Simulation summary

Crystal  Space group  System  Theory  Result  experiment
CsCl-type caesium iodide  Pm$\bar{3}$m, no. 221  at 1 GPa  HSE06 hybrid DFT  calculated minimum direct band gap 5.109 eV  CsI (B2 (CsCl-type), Pm-3m) at ambient pressure: band gap 6.3 eV
Ge$_3$Si$_{11}$  R3m, no. 160  -  PBE0  calculated minimum direct band gap 2.568 eV  -
BaSrZnMoO$_6$  F$\bar{4}$3m, no. 216  -  HSE06 hybrid DFT  calculated minimum direct band gap 3.787 eV  -
B$_2$NAs  P$\bar{4}$m2, no. 115  +0.8% uniaxial strain along [001]  HSE06 hybrid DFT  calculated minimum direct band gap 0.690 eV; elastic strain energy 0.765 meV atom⁻¹; uniaxial stress (tension positive) 3.444 GPa  -
KYS$_2$  P$\bar{3}$m1, no. 164  on the lattice of KBiS2  revPBE0  calculated minimum direct band gap 5.029 eV; median optical excitation energy 8.111 eV  -
NaAlAsH  P6$_3$mc, no. 186  -  MS-B86bl  calculated minimum direct band gap 2.872 eV  -
K$_2$CaH$_3$F  Immm, no. 71  -1% biaxial strain in the (001) plane  DD-r2SCANH  calculated minimum direct band gap 6.500 eV  -
GaCl$_2$I  C2/m, no. 12  at 6 GPa  HSE06+D3  calculated minimum direct band gap 4.240 eV  -
Rb4Sr4AsPBi2  I4mm  on the lattice of Cs4Sr4AsPBi2  HSEsol  calculated minimum direct band gap 1.194 eV  -
scheelite-type calcium molybdenum oxide  -  -  DFT-LDA  calculated minimum direct band gap 3.140 eV  band gap 3.79 eV (tetragonal scheelite, powder, UV-vis diffuse reflectance)
CsK$_4$CuO$_2$Se  P4/mmm, no. 123  -  HSE06 hybrid DFT  calculated minimum direct band gap 2.594 eV  -
Be$_3$ZnSeTe$_3$  Pm, no. 6  -  HISS+SOC  calculated minimum direct band gap 2.320 eV  -
In$_3$Ga$_2$AlN$_6$  P3m1, no. 156  -  DFT-LDA  calculated minimum direct band gap 0.235 eV  -
CuBS2  I-42d  -  LDA (VWN)  calculated minimum direct band gap 1.629 eV  optical gap 3.61 eV (at an unstated temperature, by diffuse reflectance, on a powder)
rhombohedral elemental selenium  R$\bar{3}$, no. 148  at 8 GPa  r2SCAN+D3(BJ)  calculated minimum direct band gap 1.104 eV  Se (P3221) at ambient pressure: smallest direct gap 1.95 eV (at an unstated temperature)
Ga$_2$NAs  P$\bar{4}$m2, no. 115  -  HSE06 hybrid DFT  calculated minimum direct band gap 0.572 eV  -